We ran HSE on Ge-site P next to F in an interstitial position in zinc-blende Si0.5Ge0.5 (F-43m) (ordered phase of the alloy, minimum-energy defect configuration at each q) (remark: not checked against measurements) and found that its lowest principal value of the elastic dipole (positive if it expands the crystal) (charge 0) is 1.1 eV, its middle principal value of the elastic dipole (positive if it expands the crystal) (charge 0) is 1.1 eV and its highest principal value of the elastic dipole (positive if it expands the crystal) (charge 0) is 1.4 eV.
When the reaction [C5H7O2]* + Ru(EtCp)(dmpd) → dmpd* + [C5H7O2]Ru(EtCp)* (Ru(EtCp)(dmpd) = (2,4-dimethylpentadienyl)(ethylcyclopentadienyl)ruthenium) at a full inhibitor layer of acetylacetone (enol) (bound by Hacac → C5H7O2* + ½ H2; 3.4 per nm²) on clean TiN(100) surface (1.78 nm² periodic slab model) is calculated with optB88-vdW//r²SCAN+rVV10 (remark: not checked against measurements; from a constrained structure, not a true saddle; its electronic state is in doubt), the activation barrier (from the adsorbed state) is 6.55 eV.
We ran ωB97M-V//ωB97X-D3(BJ) on the gas-phase dissociation GaMe(hfac)⁺ → Ga(hfac)⁺ + CH3 (hfac: hexafluoroacetylacetonato) (remark: not checked against measurements) and found that its dissociation energy at 0 K is 3.80 eV.
When the gas-phase dissociation ZnCl2(thf) → ZnCl2 + THF (thf: tetrahydrofuran) is calculated with r²SCAN-D4//ωB97X-D3(BJ) (remark: not checked against measurements), the bond dissociation energy at 0 K is 0.79 eV.
We ran r²SCAN on an O atom (bonded to 1 In, 2 Ga and 1 Zn; 2.78 Å from the defect) at an O vacancy holding two H (charge +2; as one H on metal and a hydroxyl; the missing O was bonded to 2 Ga and 1 Zn; nearest metals Ga at 1.8 Å, Ga at 1.9 Å, Zn at 2.5 Å, Zn at 3.9 Å and Ga at 3.9 Å) in InGaZnO4 in the amorphous state (remark: such values missed their lab check; a learned potential made the glass) and found that its quadrupole coupling C_Q of ¹⁷O is 3.61 MHz and its field-gradient asymmetry η is 0.84.
When a coherent epitaxial Pd film on Rh(111) is calculated with r²SCAN+rVV10, the biaxial misfit strain (positive if stretched) (against its own fcc (111)) is -2.6 %.
We ran r²SCAN+rVV10 on GeH4 adsorbed on silanol-terminated α-quartz SiO2(0001), 9.7 geminal Si–OH nm⁻² (molecularly adsorbed at 0.70 per nm²) and found that its shortest nonbonded distance from adsorbate Ge to surface O is 3.49 Å and its largest change in Ge-H bond length on adsorption is 0.003 Å.
Experiment gives RuAl (Pm-3m) a formation enthalpy of -124 kJ/mol (give or take 0.017, by direct synthesis calorimetry). We ran r²SCAN on ruthenium aluminide (RuAl) (Pm-3m) and found that its formation energy is -0.71 eV/atom.
We ran HSE06 ΔSCF on r²SCAN geometries on an O atom (neighbours In at 2.16 Å (which has 5 O), In at 2.17 Å (6 O), In at 2.28 Å (4 O), In at 2.59 Å (5 O); 3.4 Å from the defect) at an O vacancy (charge 0; the missing O was bonded to 2 In and 2 Ga; nearest metals In at 2.1 Å, In at 2.1 Å, Ga at 2.1 Å, Ga at 2.4 Å and In at 3.5 Å) in amorphous indium gallium zinc oxide with an atomic ratio of In:Ga:Zn = 3:2:1 (remark: not checked against measurements; a learned potential made the glass) and found that its core-level O 1s binding-energy shift (relative to its element's mean in the defect-free film) is -1.30 eV.
We ran LAK on r²SCAN+rVV10 geometries on hexagonal 2H-WS2 (P63/mmc) with S sites 2.08% occupied by Br (7.7×10²⁰ dopants/cm³) (layered bulk, periodic dopants (q = 0), undoped r2SCAN+rVV10 cell, w/o SOC) (remark: not checked against measurements; its carriers are neither clearly free nor bound) and found that its shift on doping of the lowest level into which the conduction band edge splits (majority spin) is -0.293 eV, its spectral weight of the lowest level into which the conduction band edge splits (majority spin) is 25 %, its shift on doping of the second-lowest level into which the conduction band edge splits (majority spin) is -0.074 eV, its spectral weight of the second-lowest level into which the conduction band edge splits (majority spin) is 38 %, its shift on doping of the third-lowest level into which the conduction band edge splits (majority spin) is 0.006 eV and its spectral weight of the third-lowest level into which the conduction band edge splits (majority spin) is 26 %.
When C in an interstitial position next to F in an interstitial position in diamond cubic silicon (Fd-3m) (charge -1, atom: C with 3 Si at 1.76 to 1.82 Å, part of the defect) is calculated with PBEsol ΔSCF on r²SCAN geometries (remark: such values missed their lab check; one k-point can split like atoms by about 0.3 eV), the core-level C 1s binding-energy shift (relative to C on Si's site at charge 0) is -2.64 eV.
When the polar Pca2₁ phase of ZrO2 with 9.38 cat.% Y and 9.38 cat.% V (stress-free, Zr26Y3V3O64 SQS supercell, one configuration) is calculated with r²SCAN+rVV10 (remark: the polar phase is strongly distorted), the volume per cation site is 34.39 Å³ and the mean polar displacement of the anions from their fluorite sites is 0.193 Å.
We ran HSE on V_O near the interface of HfO2/SiO2 on Si0.75Ge0.25(001) pseudomorphically strained to Si (2.2 Å into the amorphous SiO2 from interface 1, the upper (001) face of Si0.75Ge0.25 against SiO2, at a site bonded to 2 Si) (remark: one site in one model; one charge is only metastable; not converged with the cell's size; this method missed its lab check) and found that its transition level above valence band of Si0.75Ge0.25 (+2/+1) is -1.20 eV, its transition level below conduction band of Si0.75Ge0.25 (+2/+1) is 2.11 eV, its transition level above valence band of amorphous SiO2 (+2/+1) is 2.86 eV, its transition level below conduction band of amorphous SiO2 (+2/+1) is 4.61 eV, its transition level above valence band of amorphous HfO2 (+2/+1) is 2.26 eV and its transition level below conduction band of amorphous HfO2 (+2/+1) is 3.30 eV.
When aqueous-phase scission of the titanium–oxygen bond in Ti(OH)3-OTi(OH)3 (a molecular model for TiO2) by NH3 (extra explicit waters: 3, etchant: 1 M, path: new group binds to the metal first) is calculated with ωB97M-V/C-PCM//B3LYP-D4 (remark: this method missed its lab check; the change with temperature is unreliable; the metal has fewer neighbors than in many solids, so may react far more easily than its film; the metal may hold too few waters; ωB97M-V's barriers on metals are below measured ones; forms with a further bridge, which can be much lower, were left out), the log10 of the Eyring rate per bond in s⁻¹ (80 °C, 1 mol/L of etchant) is 4.2.
When charge-compensated Sc-doped tetragonal HfO2 (P42/nmc) with Sc on 6.25% of cation sites and vacancies on 1.56% of O sites (film constrained in plane to the (001) net of the polar phase, biaxially strained by 0%, own lowest-energy orientation, alloy modeled by one Hf30Sc2O63 SQS) is calculated with GGA-PBEsol (remark: not checked against measurements; the tetragonal cell is distorted, and is tetragonal only on average), the mean optical permittivity is 5.07.
When Mg in an interstitial position in 1T-hafnium disulphide (μ_i = μ_i(pure element) for every species) is calculated with HSE (remark: a lower state may be missing; not checked against measurements), the formation energy with Fermi level in mid gap is -2.62 eV, the most stable charge with Fermi level in mid gap is 2 e and the formation energy with Fermi level at valence band top (charge +2) is -4.45 eV.